Computed values

With the RPA on formation and cohesion (on r2SCAN's orbitals), we obtain for strontium orthoborate (Sr3(BO3)2) in #167 an atomisation energy per atom within the random phase approximation (RPA) of 5.91 eV atom⁻¹ and a compound formation energy from RPA total energies of -3.14 eV atom⁻¹.
Calculations on double perovskite Sr2CaMoO6 with the RPA on formation and cohesion (on r2SCAN's orbitals) yield an atomisation energy per atom within the random phase approximation (RPA) of 5.44 eV atom⁻¹ and a compound formation energy from RPA total energies of -2.87 eV atom⁻¹.
Calculations on cubic perovskite sodium magnesium trifluoride with the RPA on formation and cohesion (on r2SCAN's orbitals) yield an atomisation energy per atom within the random phase approximation (RPA) of 4.36 eV atom⁻¹ and a compound formation energy from RPA total energies of -3.45 eV atom⁻¹. Experimentally, NaMgF3 (Pnma) has a formation enthalpy of -1702 kJ/mol (powder, 298 K, precipitation calorimetry).
Calculations on BaAg2Al3 in #191 with the RPA on formation and cohesion (on r2SCAN's orbitals) yield an atomisation energy per atom within the random phase approximation (RPA) of 3.09 eV atom⁻¹ and a compound formation energy from RPA total energies of -0.27 eV atom⁻¹.
With the RPA on formation and cohesion (on r2SCAN's orbitals), we obtain for Ti3SnO8 in #3 an atomisation energy per atom within the random phase approximation (RPA) of 5.93 eV atom⁻¹.
With the RPA on formation and cohesion (on r2SCAN's orbitals), we obtain for AlSI in #29 an atomisation energy per atom within the random phase approximation (RPA) of 3.51 eV atom⁻¹ and a compound formation energy from RPA total energies of -1.14 eV atom⁻¹.
With the RPA on formation and cohesion (on r2SCAN's orbitals), we obtain for SeOF2 in Pca21 an atomisation energy per atom within the random phase approximation (RPA) of 2.96 eV atom⁻¹ and a compound formation energy from RPA total energies of -1.39 eV atom⁻¹.
Calculations on ScPd7 in #225 with the RPA on formation and cohesion (on r2SCAN's orbitals) yield an atomisation energy per atom within the random phase approximation (RPA) of 4.12 eV atom⁻¹ and a compound formation energy from RPA total energies of -0.504 eV atom⁻¹.
Calculations on chalcopyrite copper aluminium disulphide with the RPA on formation and cohesion (on r2SCAN's orbitals) yield an atomisation energy per atom within the random phase approximation (RPA) of 4.03 eV atom⁻¹ and a compound formation energy from RPA total energies of -1.04 eV atom⁻¹.
With the RPA on formation and cohesion (on r2SCAN's orbitals), we obtain for YPt2Si in #62 an atomisation energy per atom within the random phase approximation (RPA) of 6.16 eV atom⁻¹ and a compound formation energy from RPA total energies of -1.185 eV atom⁻¹.
Calculations on Mg5Te4Se in I4/mmm with the RPA on formation and cohesion (on r2SCAN's orbitals) yield an atomisation energy per atom within the random phase approximation (RPA) of 2.94 eV atom⁻¹ and a compound formation energy from RPA total energies of -1.13 eV atom⁻¹.
With the RPA on formation and cohesion (on r2SCAN's orbitals), we obtain for monoclinic gallium sesquioxide an atomisation energy per atom within the random phase approximation (RPA) of 4.71 eV atom⁻¹ and a compound formation energy from RPA total energies of -2.15 eV atom⁻¹. Measurements on it find a cohesive energy of 4.94 eV per atom (heats of formation) and a formation enthalpy of -1080 kJ/mol (298 K).
With the RPA on formation and cohesion (on r2SCAN's orbitals), we obtain for half-Heusler MnPtSb an atomisation energy per atom within the random phase approximation (RPA) of 4.14 eV atom⁻¹.
With the RPA on formation and cohesion (on r2SCAN's orbitals), we obtain for MgIn8 in #139 an atomisation energy per atom within the random phase approximation (RPA) of 2.36 eV atom⁻¹.
With the RPA on formation and cohesion (on r2SCAN's orbitals), we obtain for HfPdAs in P-62m an atomisation energy per atom within the random phase approximation (RPA) of 5.06 eV atom⁻¹.
With the RPA on formation and cohesion (on r2SCAN's orbitals), we obtain for HgIn2Te2 in Ibam an atomisation energy per atom within the random phase approximation (RPA) of 2.05 eV atom⁻¹.
With the RPA on formation and cohesion (on r2SCAN's orbitals), we obtain for Rh2Pb3 in R-3c an atomisation energy per atom within the random phase approximation (RPA) of 4.10 eV atom⁻¹ and a compound formation energy from RPA total energies of -0.04 eV atom⁻¹.
Calculations on Sc3AlC2 in P63/mmc with the RPA on formation and cohesion (on r2SCAN's orbitals) yield an atomisation energy per atom within the random phase approximation (RPA) of 5.34 eV atom⁻¹ and a compound formation energy from RPA total energies of -0.47 eV atom⁻¹.
Calculations on MgBeTe2 in #122 with the RPA on formation and cohesion (on r2SCAN's orbitals) yield an atomisation energy per atom within the random phase approximation (RPA) of 3.04 eV atom⁻¹ and a compound formation energy from RPA total energies of -0.80 eV atom⁻¹.
With the RPA on formation and cohesion (on r2SCAN's orbitals), we obtain for Sc3MgC4 in #71 an atomisation energy per atom within the random phase approximation (RPA) of 5.63 eV atom⁻¹ and a compound formation energy from RPA total energies of -0.43 eV atom⁻¹.
Calculations on SrAs2O6 in #162 with the RPA on formation and cohesion (on r2SCAN's orbitals) yield an atomisation energy per atom within the random phase approximation (RPA) of 4.49 eV atom⁻¹.
Calculations on magnesium carbodiimide (MgCN2) in #166 with the RPA on formation and cohesion (on r2SCAN's orbitals) yield an atomisation energy per atom within the random phase approximation (RPA) of 5.17 eV atom⁻¹ and a compound formation energy from RPA total energies of -0.67 eV atom⁻¹. In the lab, it shows a formation enthalpy of -60.3 kcal/mol (298 K).
With the RPA on formation and cohesion (on r2SCAN's orbitals), we obtain for MgBeSi2P4 in #82 an atomisation energy per atom within the random phase approximation (RPA) of 3.82 eV atom⁻¹ and a compound formation energy from RPA total energies of -0.46 eV atom⁻¹.
With the RPA on formation and cohesion (on r2SCAN's orbitals), we obtain for ScIn7 in #123 an atomisation energy per atom within the random phase approximation (RPA) of 2.77 eV atom⁻¹.
With the RPA on formation and cohesion (on r2SCAN's orbitals), we obtain for MgPt7 in Fm-3m an atomisation energy per atom within the random phase approximation (RPA) of 5.39 eV atom⁻¹ and a compound formation energy from RPA total energies of -0.34 eV atom⁻¹. Experiment gives MgPt7 (Fm-3m) a formation enthalpy of -211.2 kJ/mol (powder, 298 K, solution calorimetry in liquid tin).
With the RPA on formation and cohesion (on r2SCAN's orbitals), we obtain for CuNb2CS2 in P3m1 an atomisation energy per atom within the random phase approximation (RPA) of 5.80 eV atom⁻¹ and a compound formation energy from RPA total energies of -0.85 eV atom⁻¹.
With the RPA on formation and cohesion (on r2SCAN's orbitals), we obtain for cubic double perovskite Sr2AlSbO6 an atomisation energy per atom within the random phase approximation (RPA) of 5.21 eV atom⁻¹ and a compound formation energy from RPA total energies of -2.84 eV atom⁻¹.